Computed values

rhombohedral rhodium cobalt silicide Rh<sub>4</sub>CoSi<sub>2</sub> in #166 (parallel spins) was studied in GGA-PBEsol, where its atomic volume equals 13.2 Å^3/atom.
HBr in I4mm was studied in PET-OMAD-S+D3(BJ) (machine-learned potential), where its atomic volume equals 21.0 Å^3/atom. Measurements on HBr (Cmc21) find a volume of 23.36 Å³/atom (diffraction).
HfZrTi2Pd4Cu4Ga4 in I-42m (at 5 GPa) was studied in PET-MAD-S 1.6 (machine-learned potential), where its atomic volume equals 14.4 Å^3/atom.
Within r2SCAN meta-GGA, tetragonal Mg-Sc-Pd-Pt compound Mg<sub>2</sub>Sc<sub>2</sub>Pd<sub>3</sub>Pt<sub>9</sub> in #139 is found to have an atomic volume of 15.5 Å^3/atom.
rhombohedral AlB<sub>6</sub>P<sub>7</sub> in #146 was studied in PET-OMat-S (machine-learned potential), where its atomic volume equals 12.9 Å^3/atom.
Within PET-OMat-S+D3(BJ) (machine-learned potential), C3H3BrN2O3 in P21/m (at 4 GPa) is found to have an atomic volume of 9.9 Å^3/atom.
Within GGA-PBEsol, PdSn3 in Pmmn is found to have an atomic volume of 22.8 Å^3/atom. When PdSn3 (Cmce) is measured, the volume is 22.60 Å³/atom (diffraction).
rhombohedral W-Mo compound W<sub>4</sub>Mo<sub>3</sub> in #166 (under biaxial strain of +1.2% in the (0001) plane) was studied in PET-MAD-S 1.6 (machine-learned potential), where its atomic volume equals 16.1 Å^3/atom.
monoclinic Rh-Li-Zn-Ga compound RhLiZnGa in #6 (uniaxial [001] strain of +2.25%) was studied in GGA-PBEsol, where its atomic volume equals 13.8 Å^3/atom.
trigonal titanium platinum sulfide Ti<sub>2</sub>PtS<sub>6</sub> in #164 was studied in vdW-DF3-opt1, where its atomic volume equals 18.6 Å^3/atom.
monoclinic molybdenum chloride MoCl<sub>4</sub> in #12 was studied in r²SCAN+rVV10, where its atomic volume equals 22.7 Å^3/atom.
Within PET-OMAD-S (machine-learned potential), cubic chromium silicide CrSi in #198 (under biaxial strain of +1.5% in the (111) plane) is found to have an atomic volume of 12.0 Å^3/atom. In the lab, unstrained CrSi (P213) shows a volume of 12.33 Å³/atom (diffraction).